Computed values

HSE06@PBE run on Cs₂SeBr₆ in Fm3̄m finished: calculated smallest direct gap = 3.147 eV
PBE+D3(BJ) run on Ga₂S₂Te in I4₁md, +2.4% (001) biaxial strain finished: calculated smallest direct gap = 2.214 eV
LDA run on K₂PdC₂ in P3̄m1 finished: calculated smallest direct gap = 1.379 eV [expt.: smallest direct gap 2.55 eV (powder, diffuse reflectance)]
LDA run on Sc₂InAlN₄ in Pmmm finished: calculated smallest direct gap = 0.751 eV
LAK run on LiNbO₃ in Amm2 finished: calculated smallest direct gap = 3.899 eV [expt.: LiNbO3 (R3c): smallest direct gap 3.8 eV (single crystal, optical absorption)]
GW (G₀W₀@PBE) run on CsCl-type RbCl, +3% biaxial strain parallel to (111), zero out-of-plane strain finished: calculated smallest direct gap = 7.403 eV [expt.: unstrained RbCl (rocksalt, Fm-3m): band gap 8.2 eV (80 K, direct, Γ15(3/2)-Γ1 interband threshold, optical absorption)]
HSE06@PBE run on trigonal Se in P3₁21 finished: calculated smallest direct gap = 1.931 eV [expt.: smallest direct gap 1.95 eV (at an unstated temperature)]
HSE06 run on MgZnO2 in Cmmm finished: calculated smallest direct gap = 3.782 eV [expt.: MgZnO2 (alloy, P63mc): band gap 4.5 eV (film)]
PBEsol0 run on Sn3Ge5 in Pm (remark: doubtful: the step to a band edge, which was taken from another method's bands, may not hold here) finished: calculated smallest direct gap = 0.593 eV
LDA run on SnSiO₄ in P2, +2% (001) biaxial strain finished: calculated smallest direct gap = 2.613 eV
rev-vdW-DF2 run on Na₄Br₃Cl in Pm3̄m, under 1 GPa pressure finished: calculated smallest direct gap = 4.442 eV
r2SCAN run on K₂AgI₃ in P3̄m1 finished: calculated smallest direct gap = 3.075 eV
PBEsol run on Ga2AlP3 in P3m1, +2% uniaxial strain along [0001] finished: calculated smallest direct gap = 1.795 eV
HSE06 run on W₂SSe₃ in P3̄m1 finished: calculated smallest direct gap = 1.415 eV
HSE06@PBE run on KLaO₂ in R3̄m, +3.6% (101̄0) biaxial strain finished: calculated smallest direct gap = 5.285 eV
HSE06@PBE run on SnS, two-dimensional structure finished: calculated smallest direct gap = 2.089 eV
HSE06 run on Sn₂SO₃ in R3̄m finished: calculated smallest direct gap = 3.122 eV
HSE06@PBE run on B1 SrO, +2% [001] uniaxial strain finished: calculated smallest direct gap = 5.043 eV [expt.: unstrained SrO (NaCl structure, Fm-3m): smallest direct gap 5.79 eV (2 K, at X)]
LDA run on Al4Te2SeS in P3m1, at 2 GPa finished: calculated smallest direct gap = 1.057 eV
TASK run on GeSc₂Se₂Te₂ in I4̄m2, -2.4% (001) biaxial strain finished: calculated smallest direct gap = 1.151 eV
HSE06 run on SnMgO₂ in P4mm, under 4 GPa pressure finished: calculated smallest direct gap = 2.274 eV
HSE06@PBE run on Na₂ClI in R3̄m finished: calculated smallest direct gap = 4.213 eV
LDA run on zinc-blende GaAs in F-43m finished: calculated smallest direct gap = 0.249 eV [expt.: band gap 1.42 eV (zincblende, 297 K, earlier measurement quoted from literature)]
HSE06+D3(BJ)-ATM run on Ba2ScTaO6 in P4/mmm, -2.4% biaxial strain in the (001) plane finished: calculated smallest direct gap = 2.657 eV [expt.: unstrained Ba2ScTaO6 (Fm-3m): band gap 4.66 eV (powder, diffuse reflectance)]